- Au2 Ba2 Sn1 (No. 71), (100) plane strained biaxially by -3%: GGA-PBEsol (remark: without LO-TO splitting) highest-frequency Γ mode without LO–TO splitting 119 cm^-1
- K2NiF4-type Ba₂ZrO₄: r²SCAN (remark: without LO-TO splitting) highest-frequency Γ mode without LO–TO splitting 533 cm^-1
- La1 O8 V2 Y1 (No. 82), -3% biaxial (100) strain at constant perpendicular cell length: r²SCAN (remark: without LO-TO splitting) highest-frequency Γ mode without LO–TO splitting 881 cm^-1
- Mg3ZnSTe3 (R3m): GGA-PBEsol (remark: without LO-TO splitting) highest-frequency Γ mode without LO–TO splitting 356 cm^-1
- infinite-layer SrCuO2 (P4/mmm), +0.75% uniaxial strain along [100]: HSE06 (remark: without LO-TO splitting) highest-frequency Γ mode without LO–TO splitting 521 cm^-1 [experimental value: unstrained SrCuO2 (Cmcm): highest zone-centre phonon = 580 cm⁻¹ (single crystal, polarized far-infrared reflectivity fit)]
- MgHgGe2As4 (I-4), +1.2% uniaxial strain along [001]: r²SCAN (remark: without LO-TO splitting) highest-frequency Γ mode without LO–TO splitting 295 cm^-1
- W2MoS6 (Cm), +2.4% biaxial strain in the (001) plane: PET-OMat-S+D3(BJ) (machine-learned potential) (remark: without LO-TO splitting) highest-frequency Γ mode without LO–TO splitting 438 cm^-1
- Ir2 Rh1 Ta1 (No. 123): SevenNet-l3i5 (machine-learned potential) (remark: without LO-TO splitting) highest-frequency Γ mode without LO–TO splitting 187 cm^-1
- MgCd4Te5 (I-4m2), -3% biaxial strain in the (001) plane, other dimensions held: PET-OMat-S (machine-learned potential) (remark: without LO-TO splitting) highest-frequency Γ mode without LO–TO splitting 279 cm^-1
- Pb1 S1 Se1 Sn1 (No. 25): BEEF-vdW (remark: without LO-TO splitting) highest-frequency Γ mode without LO–TO splitting 192 cm^-1
- Ti2MoAlN2 (Imm2): PET-MAD-S 1.6 (machine-learned potential) (remark: without LO-TO splitting) highest-frequency Γ mode without LO–TO splitting 687 cm^-1
- Si1 Ta1 Ti1 (No. 139): HSE06 (remark: without LO-TO splitting) highest-frequency Γ mode without LO–TO splitting 430 cm^-1
- VCrPt4 (Pmmm): SevenNet-l3i5 (machine-learned potential) (remark: without LO-TO splitting) highest-frequency Γ mode without LO–TO splitting 234 cm^-1
- Ag2 Cu2 Te4 Ti1 (No. 121), (001) plane strained biaxially by +1.5%: PET-MAD-S 1.6 (machine-learned potential) (remark: without LO-TO splitting) highest-frequency Γ mode without LO–TO splitting 266 cm^-1
- C1 Si1 (No. 44), under an applied pressure of 16 GPa: GFN1-xTB (tight binding) (remark: without LO-TO splitting) highest-frequency Γ mode without LO–TO splitting 931 cm^-1 [experimental value: C1 Si1 (3-layer polytype, F-43m) at ambient pressure: highest zone-centre phonon = 795 cm⁻¹ (Raman)]
- Ca1 Eu1 Mg2 Sr2 (No. 139): r²SCAN (remark: not the ground state; without LO-TO splitting) highest-frequency Γ mode without LO–TO splitting 173 cm^-1
- half-Heusler TiCoAs: GGA-PBEsol (remark: without LO-TO splitting) highest-frequency Γ mode without LO–TO splitting 292 cm^-1
- Mg4ZnO5 (R-3m), -1.6% biaxial strain in the (0001) plane: GGA-PBEsol (remark: without LO-TO splitting) highest-frequency Γ mode without LO–TO splitting 687 cm^-1
- Ca1 Sn1 Zn1 (No. 186), under an applied pressure of 0.5 GPa: LDA (remark: without LO-TO splitting) highest-frequency Γ mode without LO–TO splitting 236 cm^-1
- Ni1 V1 (No. 65): GGA-PBEsol (remark: without LO-TO splitting) highest-frequency Γ mode without LO–TO splitting 308 cm^-1
- B2PAs (I-42d), -4.5% uniaxial strain along [110], other dimensions held: GGA-PBEsol (remark: without LO-TO splitting) highest-frequency Γ mode without LO–TO splitting 837 cm^-1
- Ni1 Sb1 Te1 (No. 156): BEEF-vdW (remark: without LO-TO splitting) highest-frequency Γ mode without LO–TO splitting 209 cm^-1
- Al4NAs3 (Amm2): SevenNet-0 (machine-learned potential) (remark: without LO-TO splitting) highest-frequency Γ mode without LO–TO splitting 469 cm^-1
- Cu3 La2 Pd1 (No. 25): PET-OMat-S (machine-learned potential) (remark: without LO-TO splitting) highest-frequency Γ mode without LO–TO splitting 199 cm^-1